compound  space group  theory  remark  result  observed
NbSiAs  #129  PET-MAD-S 1.6 (machine-learned potential)  -  volume 16 Å³ per atom  volume 16.04 Å³/atom (diffraction)
Ga4N3As  Pmm2  HSEsol  without LO-TO splitting  highest zone-center phonon 633 cm⁻¹  -